Compound  Space group  System  Theory  Remark  Result  observed
Sc3AlSi2  #71  -  r2SCAN  -  width of the hyperbolic range of photon energy 0.00 eV; chroma C* 5; lightness L* 72; redness a* 5; yellowness b* 0.0; least plasma energy over polarisations 2.15 eV  -
Ruddlesden-Popper Sr2TiO4  #139  -  r²SCAN+rVV10  -  largest acousto-optic figure of merit for longitudinal sound 0.80 10⁻¹⁵ s³/kg; largest Brillouin figure n⁷p²/ρv 51.5 10⁻⁹ m² s/kg; change of the mean refractive index with pressure 0.72 10⁻³ per GPa; largest stress-optic coefficient 3.97 per TPa  -
Ca4TiN4  P-1  -  TASK  -  theoretical excess of the least direct gap over the band gap in TASK 0.07 eV  -
Ta2Ni3Ru3  #47  -  r2SCAN  the magnetic order is undecided  net moment 0.06 μB/atom  -
Bi2SiO5  #36  -  r²SCANh  -  energy of formation -1.97 eV/atom  -
SrLa2Ga6  #191  spin-orbit: if heavy  r2SCAN  -  logarithmic mean energy of the phonons that couple in r2SCAN, with any correction for spin-orbit coupling 11.0 meV; London penetration depth without defects in r2SCAN, with any correction for spin-orbit coupling 78 nm; coherence length without defects in r2SCAN, with any correction for spin-orbit coupling 1849 nm; product of λ and the phonons' mean square energy in r2SCAN, with any correction for spin-orbit coupling 69 meV²  -
Zr4CuO2  #63  -  PBEsol  -  shear modulus 80 GPa; Young's modulus 208 GPa  -
Ca2LaTaO6  #7  -  r²SCANh, of the electrons alone, at long wavelengths  -  birefringence 0.038; refractive index 1.982  -
Ti2Zn2Al  #139  -  r2SCAN  -  energy of formation -0.32 eV/atom  -
InSn4Te5(10-17) slab  #166  -  r²SCAN+rVV10  -  work function 4.42 eV  -
Sr3In2P4  #58  -  r²SCAN+rVV10  -  volume 26.6 Å³/atom  -
ErFeSi  #129  -  r2SCAN  -  volume 17.8 Å³/atom  -
AgZnGaSe3  Cm  -  an optimally tuned hybrid (PBE-based)  -  tuned share of exact exchange at short range 32.0 %; spread of the Wannier function that it's tuned on 2.53 Å²  -
CuCdVO4  #63  -  r²SCAN+U+rVV10  -  energy of formation -1.73 eV/atom  -
Bi3O5(11-1) slab  #12  -  r2SCAN  -  ionization energy 5.75 eV  -
Sc2Te3  R-3c  -  r2SCAN  -  shear modulus 26 GPa; Young's modulus 67 GPa  -
Pt3CuZn4  #139  -  r2SCAN  -  volume 13.8 Å³/atom  -
Nd2BiO2  I4/mmm  wavelength: 633, thickness: 10  PBEsol  -  redness a* 6; yellowness b* -14; chroma C* 15; share of sunlight that a flat surface absorbs 52 %; transmittance of daylight through a film 10 nm thick 84 %; width of the hyperbolic range of photon energy 1.60 eV  -
PdSb2  #205  -  r2SCAN  -  volume 23.1 Å³/atom  volume 22.45 Å³/atom (diffraction)
Sc2Zn3  Cmcm  -  r2SCAN  -  spin polarisation of the current, negative for the minority spin 0.00 %; lowest plasma frequency of any direction 1.65 eV; highest plasma frequency of any direction 5.32 eV; resistivity times mean free path 15.4 10⁻¹⁶ Ω m²; resistivity times mean free path, along the best axis 8.8 10⁻¹⁶ Ω m²; resistivity times mean free path, along the worst axis 71.0 10⁻¹⁶ Ω m²  -
NaYSe2  #166  -  r2SCAN  -  energy of formation -2.00 eV/atom  -
Ac2Ag5Zn5  #47  -  r2SCAN  -  density 8.92 g/cm³; energy above competing phases 4 meV/atom; cohesive energy 2.64 eV/atom; states at Fermi level 0.50 per eV per atom  -
Ba3Mn2TiO9  #166  -  r²SCAN+U  -  net moment 0.00 μB/atom  -
spinel MnFe2O4(100) slab  -  -  r²SCAN+U  -  surface energy 1.29 J/m2  -